How well do first-principles methods describe BaPtSi3 (I4mm)?

### Lattice constant c
| source | value | notes |
|---|---|---|
| expt. | 10.013 Å | X-ray powder diffraction |
| PBEsol | 9.977 Å | calculated |
| r2SCAN | 10.09 Å | calculated |

### Electron-phonon coupling
| source | value | notes |
|---|---|---|
| expt. | 0.5 | BaNiSn3 type, by McMillan's formula, assuming mu* = 0.13 |
| PBEsol | 0.459 | calculated |
| PBEsol with spin–orbit coupling | 0.46 | calculated |
| r2SCAN | 0.52 | calculated |
| linear response in PBEsol | 0.46 | calculated |
| linear response in r²SCAN | 0.54 | calculated |
| Eliashberg theory (on r²SCAN's linear response, with PBEsol's spin-orbit correction) | 0.53 | calculated |

### Superconducting temperature
| source | value | notes |
|---|---|---|
| expt. | 2.25 K | on a polycrystal |
| anisotropic Eliashberg theory in r²SCAN | 2.4 K | calculated |
| isotropic Eliashberg theory in PBEsol | 1 K | calculated |
| PBEsol with spin–orbit coupling, by McMillan's formula | 1.1 K | calculated |
| anisotropic Eliashberg theory in PBEsol | 1.1 K | calculated |
| r²SCAN, by Allen and Dynes formula | 2.3 K | calculated |
| PBEsol with spin–orbit coupling | 0.96 K | calculated |
| Eliashberg theory (on r²SCAN's linear response, with PBEsol's spin-orbit correction), by isotropic Eliashberg theory | 2 K | calculated |
| r²SCAN, by McMillan's formula | 2.3 K | calculated |
| isotropic Eliashberg theory in r²SCAN | 2.2 K | calculated |
| PBEsol with spin–orbit coupling, by Allen and Dynes formula | 1.2 K | calculated |
| r2SCAN | 2 K | calculated |

### Debye temperature
| source | value | notes |
|---|---|---|
| expt. | 370 K | polycrystal, calorimetric, low-temperature heat capacity |
| r2SCAN | 352 K | calculated |

### Band gap
| source | value | notes |
|---|---|---|
| expt. | 0 eV | BaNiSn3 type, a metal, no gap |
| AM05 | 0.00 eV | calculated |
| RPBE | 0.00 eV | calculated |
| HISS+SOC | 0.00 eV | calculated |
| LDA | 0.00 eV | calculated |
| OFR2 | 0.00 eV | calculated |
| PBE | 0.00 eV | calculated |
| optB88-vdW | 0.00 eV | calculated |
| PBEsol | 0.00 eV | calculated |
| HSE06 | 0.00 eV | calculated |
| rMS-RPBEl | 0.00 eV | calculated |
| r2SCAN | 0.00 eV | calculated |
| LDA (VWN) | 0.00 eV | calculated |
| optPBE-vdW | 0.00 eV | calculated |
| PW91 | 0.00 eV | calculated |

### Lattice constant a
| source | value | notes |
|---|---|---|
| expt. | 4.401 Å | BaNiSn3 type |
| r2SCAN | 4.422 Å | calculated |
| PBEsol | 4.384 Å | calculated |